Calculated properties

formula; space group; system; theory; remark; electron affinity [eV]; observed
Sr6Y2Al4O15; C2; (20-1) surface, ending in half a plane of Sr over O, from the bulk band edges; HSE06; -; 0.1; -
Al4C2SeS; I-4; (110) surface, ending in Al over CSe, from the bulk band edges; r2SCAN; -; 4.1; -
Cs2RbBiF6; Fm-3m; (100) surface, ending in half a plane of Cs over F, from the bulk band edges; HSE06; -; -0.5; -
InSiSe3 (20-1); C2/m; Se-terminated, with Se and In beneath, from the bulk band edges; HSE06; -; 4.2; -
bixbyite Dy2O3 (111); -; terminated by 3 O, with 3 O and 3 O beneath, from the bulk band edges; HSE06; 4f levels left out; 1.4; -
RuGa3 (111); P42/mnm; Ga-terminated, with 2 Ga beneath, from the bulk band edges; HSE06; -; 3.9; -
rhombohedral InSe (0001); -; Se-terminated, with In beneath, from the bulk band edges; r²SCAN+rVV10; -; 4.7; InSe (layered, R3m): electron affinity = 4.45 eV (few layers)
AlCl3 (010); C2/m; terminated by half a plane of Cl, with Al beneath, from the bulk band edges; HSE06; -; 3.2; -
Ba3Y2WO9; P-3m1; (10-11) surface, ending in Y over 2 O, from the bulk band edges; r2SCAN; -; 0.9; -
Cu5Sc5O13 (100); P1; Cu-terminated, with O beneath, from the bulk band edges; HSE06; -; 4.9; -
LiN3 (100); C2/m; N-terminated, with LiN beneath, from the bulk band edges; r2SCAN; -; 2.1; -
RbH2I3O9 (001); P1; terminated by I (out of HI), with O (out of IO2) and O beneath, from the bulk band edges; HSE06; -; 1.6; -
chalcopyrite BeSiP2 (101); -; terminated by half a plane of P, with Be beneath, from the bulk band edges; HSE06; -; 3.7; -
ZnSO4 (110); Cmcm; terminated by half a plane of Zn, with O beneath, from the bulk band edges; HSE06; -; 2.6; -
Ba4Zr3TiO12; P4/mmm; (101) surface, ending in O (out of BaO) over TiO (out of TiO2), O (out of BaO), ZrO (out of ZrO2) and BaO, from the bulk band edges; r2SCAN; -; 4.0; -
alpha-FeP4 (010); -; terminated by half a plane of Fe, with 2 P, 2 P and Fe beneath, from the bulk band edges; r2SCAN; -; 4.2; -
YCuHfS4 (110); Imma; terminated by half a plane of Cu, with YHfS4 beneath, from the bulk band edges; r2SCAN; -; 4.8; -
Sr3Te2S (10-11); P-3m1; terminated by half a plane of Sr, with Te, Sr and S beneath, from the bulk band edges; r²SCAN+rVV10; -; 2.2; -
CsMnF4 (110); P4/n; F-terminated, with CsMnF2 beneath, from the bulk band edges; r²SCAN+U; -; 4.2; -
Sr2In2O5 (010); C2/m; Sr2In2O5-terminated, with Sr2In2O5 beneath, from the bulk band edges; r2SCAN; -; 2.4; -
Y6TeO12 (11-20); R-3; Y-terminated, with O beneath, from the bulk band edges; HSE06; -; 0.5; -
ZnSe2O5 (110); Pbcn; O-terminated, with Zn beneath, from the bulk band edges; r2SCAN; -; 3.4; -
LSO (Lu2SiO5); -; (20-1) facet, O-terminated, with O beneath, from the bulk band edges; r2SCAN; -; 1.7; -
BiInO3 (001); Pnma; terminated by 2 O, with O beneath, from the bulk band edges; HSE06; -; 2.5; -